Compound; Space group; Case; Functional; Remark; Volume [Å³/atom]; measured
Ga4P3Bi; P-43m; -; vdW-DF3-opt2; -; 23.1; -
Cd2SeO; Cm, #8; -; DFT-PBEsol; -; 20.6; -
MgHgSn2As3P; P1, #1; -; DFT-HSE06; -; 27.2; -
ZrNbSi2As2; P4mm, #99; -; WC; -; 16.8; -
strontium calcium ruthenium phosphide SrCaRu4P4; Cmmm, #65; -; DFT (LDA); -; 16.1; -
thortveitite-type dimagnesium diphosphate; -; -; DFT (LDA); -; 10.5; volume = 10.69 Å³/atom (diffraction)
Cu2InScSe3S; P1, #1; -; DFT-HSE06; -; 23.9; -
AlClI2; P1, #1; -; vdW-DF3-opt1; -; 31.3; -
Co3Si; Pm-3m; -; HISS; -; 11.6; -
ordered TiTa0.5Nb1.5; P3m1, #156; -; r2SCAN+D3(BJ)+SOC; -; 17.4; -
GaIn4As3P2; R3m, #160; -; PET-MAD-S 1.6 (machine-learned potential); -; 26.2; -
ordered YSn0.5Ge0.5; Pm, #6; -; MACE-MPA-0 (machine-learned potential); -; 25.4; -
Lu-Pt-Al-Ga compound Lu4Pt4AlGa; C2/m, #12; -; r2SCAN+SOC; -; 19.6; -
Hg2ZnSSe2; Cm, #8; -; DFT-PBEsol; -; 25.2; -
HfGeTe; P4/nmm; -; DFT (LDA); -; 20.2; volume = 21.22 Å³/atom (diffraction)
SiGe; P63mc; -; DFT-HSE06; -; 21.4; -
palladium indium fluoride Pd2InF8; C2/m, #12; -; DFT-PBEsol; -; 13.9; -
yttrium ruthenium silicide Y2RuSi2; P4/mbm, #127; -; DFT-r2SCAN; -; 19.1; -
Ru2Al3; I4/mmm; -1.5% biaxial strain in the (110) plane; DFT-PBEsol; -; 13.2; -
LaInSeS; Pm; -; DFT-PBEsol; -; 24.5; -
hafnium nickel boride HfNi2B2; I4/mmm, #139; -; rVV10; -; 10.4; -
indium gallium aluminum nitride InGaAl2N4; R3m, #160; (0001)-plane biaxial strain: -1.2%; DFT-PBEsol; -; 11.7; -
ordered Cd0.6Hg0.4Se; R3m, #160; -; r2SCAN+rVV10; -; 28.6; -
Cs2Na3LiAsP; Pm, #6; -; DFT-PBEsol; -; 30.4; -
Ba-Ni-In compound Ba2Ni2In; R-3m, #166; -; PET-OMat-S (machine-learned potential); -; 33.6; -
thallium gallium aluminum antimonide Tl2Ga2AlSb5; R3m, #160; -; DFT-HSE06; -; 32.1; -
Be2Zn3S4Se; I-4m2, #119; -; PBE0; -; 18.1; -
Ti-Pd-Al compound TiPdAl; P63/mmc, #194; -; HISS; -; 15.1; -
Mo3TiC2Ge2; P3m1, #156; -; DFT-r2SCAN; -; 13.3; -
Sc-Fe-Ru compound Sc4FeRu3; Im-3m, #229; -; DFT-HSE06; doubtful; 16.8; -
1T-titanium disulphide; -; -; SCAN+rVV10; -; 19.2; volume = 19.14 Å³/atom (diffraction)
lead silver selenide PbAg2Se2; I4/mmm, #139; -; DFT-r2SCAN; -; 23.2; -